First-principles data

Be4 Mg1 S5 (P21) | DFT-r2SCAN | high-frequency dielectric constant ε∞ 4.72 | lowest optical phonon frequency at Γ 127 1/cm | maximum phonon frequency ω_max at Γ (with NAC) 642 1/cm | mean wavenumber of the polar vibrational modes 407 1/cm
Ag1 Li2 Pb1 (F-43m) | anisotropic Eliashberg theory in PBEsol, with spin-orbit coupling | Tc within anisotropic Migdal-Eliashberg theory (SOC included) 0.5 K
C3 O4 Ti6 (R-3m) | r2SCAN+rVV10, from the Fermi surface | mean free-carrier plasma frequency ωpl 3.75 eV
InSn4 (Cmmm) | DFT-PBEsol | formation energy per atom 0.01 eV atom⁻¹
Al2 Ga1 V1 (P4/nmm) | DFT-r2SCAN | mean atomic volume 14.3 Å3/atom
I4 In1 La1 (Amm2) | r2SCAN+rVV10 | ρ 5.13 g/cm³ | formation energy with respect to competing phases 75 meV atom⁻¹ | cohesive energy 3.40 eV atom⁻¹
L12 Ni3Sn | DFT-r2SCAN | signed spin polarisation of the current (majority +, minority −) 0.0 % | smallest principal value of the plasma frequency tensor 1.74 eV | maximum plasma frequency over all directions 1.74 eV | ρ0λ 30.3 10⁻¹⁶ Ω m² | resistivity times electron mean free path along the axis where the product is smallest 30.3 10⁻¹⁶ Ω m² | ρλ along the worst axis 30.3 10⁻¹⁶ Ω m²
Cl1 Hg2 Sb3 (C2/c) | DFT-HSE06 | computed minimum direct energy gap 1.48 eV
Th2O3Te (P4/nmm) | DFT-r2SCAN | formation energy per atom -3.54 eV atom⁻¹
Be1 O4 Rb4 Zn1 (I222) | DFT-HSE06 | computed band gap 3.62 eV
As2 Ca1 Ru2 (I4/mmm) | DFT-PBEsol | mean atomic volume 17.7 Å3/atom
Nb1 S2 Sb1 (P-6m2) | DFT (LDA) | net magnetization 0.00 μ_B/atom
C1 Lu3 Sn1 (Pm-3m) | DFT-r2SCAN | ρ 10.31 g/cm³ | formation energy with respect to competing phases -127 meV atom⁻¹ | cohesive energy 5.54 eV atom⁻¹ | N(EF) 0.40 per eV per atom
O4 Th1 Ti1 (P21/c) | DFT-r2SCAN | computed minimum direct energy gap 3.54 eV
Al2 Li1 Pd1 (Fm-3m) | DFT-r2SCAN | net magnetization 0.00 μ_B/atom
Ga1 Li1 O4 Tl4 (I-4) | DFT-HSE06 | computed minimum direct energy gap 2.30 eV
Bi1 I3 (Pnma) | r2SCAN+D4 | minimum splitting between the top two valence bands near the VBM 0.00 eV | effective hole mass mh* along the direction of smallest mass 0.75 m_0 | hole effective mass in the heaviest direction 48.91 m_0 | vertical energy spacing from the valence band edge to the next band below 0.04 eV | limited conduction-band density-of-states mass 1.39 m_0
La2 Pb1 S4 (Cc) | r2SCAN+rVV10 | mean atomic volume 24.1 Å3/atom
Ba1 Lu1 P2 Pd2 (P63/mmc) | DFT-r2SCAN | mean atomic volume 21.1 Å3/atom
antiperovskite Nd3InN (Pm-3m) | r2SCAN+rVV10 | mean atomic volume 25.2 Å3/atom [measured: volume 24.70 Å³/atom (diffraction)]
Ag1 Ba1 P1 (P63/mmc) | DFT-HSE06 | computed band gap 0.74 eV
Ca1 Li2 O4 Si1 (I-42m) | DFT-r2SCAN | static dielectric constant 9.2
Pb3 Po2 Se1 (P-3m1) | DFT-r2SCAN | high-frequency dielectric constant ε∞ 27.80
Ga4 Ti2 Y1 (I4/mmm) | r2SCAN+rVV10 | formation energy per atom -0.62 eV atom⁻¹
K1 O3 V1 (Pbcm) | r2SCAN+rVV10 | net magnetization 0.00 μ_B/atom
Al2 Mg6 Pd1 (P-62m), compare: mixture | RPBE | Eg (RPBE) 0.00 eV
Bi1 Br6 Sc1 (R3), temperature: 300, bands: hse06, carriers: holes, doping: 19 | perturbation theory (r2SCAN) | ε∞ (AMSET input) 4.3
Cd1 Nb1 O3 (I4122) | DFT-r2SCAN | mean atomic volume 15.2 Å3/atom
LiZr2MoIn2 (P4/mmm) | PBEsol with the coupling to phonons | electronic specific heat coefficient γ 18.58 mJ/(mol K²)
As2 Ba3 O2 Zn2 (R-3m) | r2SCAN with independent particles and r2SCAN's gap, where absorption reaches 1 per μm (remark: by direct transitions alone, 0.05 eV above the indirect gap) | photon energy at which the absorption coefficient reaches 1 μm⁻¹ 1.14 eV
F6 Hf1 Sr1 (Cmme) | DD-r2SCANH with spin-orbit coupling | computed band gap 12.91 eV
Li2 Sn1 Te2 (P-3m1) | r2SCAN+rVV10 | ρ 4.80 g/cm³ | cohesive energy 3.11 eV atom⁻¹